{"compound": "Se", "space_group": "C2/m", "system": "at 3 GPa", "lab value": "Se (P21/c) at ambient pressure: volume = 29.25 Å³/atom (150 K, diffraction)", "method": "GGA-PBEsol", "volume [Å³ per atom]": 21.0}
{"compound": "ordered CdSe0.5Te0.5", "space_group": "R3m", "method": "PET-OMat-S (machine-learned potential)", "bulk modulus [GPa]": 39}